Computed values

TiNb5N6 in P-62m by PET-OMat-S (machine-learned potential) => volume 10.7 Å³/atom
příbramite (CuSbSe₂) by AM05 (remark: doubtful: it includes the strain energy of another functional's geometry) => energy of formation -0.19 eV/atom; vs lab value: formation enthalpy -98.49 kJ/mol, or -0.2552 eV/atom (powder, 298 K, EMF)
Cu₂SrSiS₄ in I4̄2m, (001) biaxial strain, ε = +3.6% by SOGGA (remark: doubtful) => mean electronic relative permittivity 7.406, long-wavelength refractive index (mean over directions) 2.721
ordered Cd₀.₂Zn₀.₈Se in I4̄m2, with the lattice vectors of MgZn₄Se₅ by PET-MAD-S 1.6 (machine-learned potential) => lowest optical phonon at the zone centre (negative if imaginary) 40.37 cm⁻¹
Zn₃Au₂Y in P6/mmm by SevenNet-l3i5 (machine-learned potential) => volume 18.7 Å³/atom
Zn₆S₃Se₂Te in P3m1, (0001) biaxial strain, ε = -0.75% by vdW-DF3-opt1 (remark: doubtful: the gap is so narrow that the bands may be crossed or inverted) => theoretical band gap 0.06 eV
AgLaSrSeTe₂ in Cmcm by TM => volume 29.8 Å³/atom
AgPt₂Pd₂La in Imm2 by PBEsol+U+SOC => density of states within about 0.2 eV of the Fermi level 0.749 states/eV per atom